First-principles data

WSnS2Se2, Te substituting for Se (2-fold site) in a sheet, 8.33% Te / HSE06 / density of states within about 0.4 eV of the Fermi energy: 0.242 states/eV per atom
MnTa2S6 (C2/m), sheet, 1 layer / LDA / density of states within about 0.2 eV of the Fermi energy: 0.336 states/eV per atom / spin polarisation of the electronic states near the Fermi level: -57.59 % / maximum atom-resolved spin moment: 1.449 μB
alpha-PbO2-type F2Mn / r²SCAN+rVV10 / calculated widest gap in the density of states around EF: 2.931 eV / calculated E_gap (HOMO-LUMO): 2.931 eV [experiment: F2Mn (phase not stated): band gap = 9.9 eV (polymorph uncertain)]
O4VY (C2/c, #15) / r2SCAN / calculated widest gap in the density of states around EF: 3.121 eV / calculated E_gap (HOMO-LUMO): 3.121 eV [experiment: O4VY (I41/amd): optical gap = 3.7 eV (powder, 295 K, inflection point of the photoluminescence excitation edge)]